[modified Tersoff (force field)] elemental silicon-XII (remark: doubtful: it relaxed to a cell whose proportions differ from the given one's by over 8%): volume = 17.8 Å^3/atom; vs measured: Si (Fd-3m): volume 20.02 Å³/atom (298 K, diffraction)
[PET-OMat-S (machine-learned potential)] Al13Os4 in C2/m, +0.75% uniaxial strain along [100]: volume = 15.6 Å^3/atom